Calculated properties

[HSE06+SOC] Ga0.8125Al0.1875N/Ga0.375Al0.625N heterojunction, pseudomorphic on Ga0.8125Al0.1875N(0001): conduction band offset ΔE_c (positive if lower in Ga0.8125Al0.1875N) = 0.534 eV, theoretical band gap of Ga0.8125Al0.1875N = 3.60 eV, theoretical band gap of Ga0.375Al0.625N = 4.40 eV
[HSE06+SOC] GaSb/AlSb on InAs0.625Sb0.375(001): conduction band offset ΔE_c (positive if lower in GaSb) = 0.596 eV, valence band offset ΔE_v (positive if lower in AlSb) = 0.521 eV, theoretical band gap of GaSb = 0.268 eV, theoretical band gap of AlSb = 1.39 eV [experimental value: the interface of GaSb with AlSb: conduction band offset = 0.51 eV (in size, (100) face, AlSb on GaSb(100), photoemission), valence band offset = 0.4 eV (in size, superlattice, photoemission)]
[DFT-r2SCAN] ZnWO4 [P2/c]: bulk elastic modulus = 161 GPa [experimental value: bulk modulus = 145 GPa (wolframite, powder, high-pressure x-ray diffraction)]
[HSE06+SOC] Ga₀.₃₁₂₅Al₀.₆₈₇₅N/gallium nitride heterojunction, pseudomorphic on GaN(0001) (remark: this method failed a lab check: barrier for holes): valence band offset ΔE_v (positive if lower in GaN) = -0.410 eV
[a dielectric-dependent hybrid+SOC] YScO3/BaTiO3 on SrTiO3(001): valence band offset ΔE_v (positive if lower in BaTiO₃) = -0.131 eV, theoretical band gap of YScO₃ = 6.84 eV, theoretical band gap of BaTiO₃ = 3.20 eV
[r2SCAN+rVV10] cubic titanium nitride (100)/post-perovskite CaPtO₃ (011) interface (remark: this method failed a lab check: work of separation): work of separation = 2.86 J/m2
[r2SCAN+rVV10] P-3m1 NiTe2(0001) on R-3c CaCO3(0001): closest atomic contact across the interface = 2.84 Å, potential step due to the interface dipole = 0.123 eV
[r2SCAN+rVV10] titanium disilicide (010) [Fddd]/hexagonal beryllium oxide (112̄0) interface: closest atomic contact across the interface = 1.98 Å, potential step due to the interface dipole = 0.646 eV